GGA-PBEsol gives BaMoAsO6 (P-31m) a volume of 14.3 Å³/atom.

GGA-PBEsol predicts that face-centered cubic Al has a volume of 16.2 Å³/atom. Experiment gives it a volume of 16.41 Å³/atom (diffraction).

optB88-vdW gives K$_{2}$MgCl$_{2}$I$_{2}$ (No. 139) (under an applied pressure of 1.5 GPa) a volume of 29.6 Å³/atom.

GGA-PBEsol gives Sr$_{2}$IrPtGa$_{4}$ (No. 38) (-0.75% (001) biaxial strain) a volume of 20.9 Å³/atom.

MEAM (force field) predicts that fcc Pd has a volume of 14.7 Å³/atom. As measured, Pd (Fm-3m) has a volume of 14.75 Å³/atom (diffraction).

optB86b-vdW gives Ag2IrI6 (R-3) a volume of 31.5 Å³/atom.

rVV10 predicts that C$_{6}$H$_{16}$ClIN$_{2}$Zn (No. 15) (under an applied pressure of 2 GPa) has a volume of 9.4 Å³/atom. Measurements on C6H16ClIN2Zn (C2/c) at ambient pressure find a volume of 10.90 Å³/atom (100 K, diffraction).

r²SCAN+rVV10 gives Mn$_{2}$FeNi$_{9}$ (No. 164) a volume of 10.9 Å³/atom.

mBEEF gives NaAlSnPbO$_{6}$ (No. 146) a volume of 11.8 Å³/atom.

r2SCAN meta-GGA predicts that LuTaO$_{4}$ (No. 141) has a volume of 14.2 Å³/atom. Measurements on LuTaO4 (P2/c) find a volume of 11.92 Å³/atom (diffraction).

HSE06 hybrid DFT gives MgZn$_{3}$Se$_{3}$Te (No. 44) a volume of 25.4 Å³/atom.

r2SCAN meta-GGA predicts that TiCuAu (No. 191) has a volume of 15.3 Å³/atom.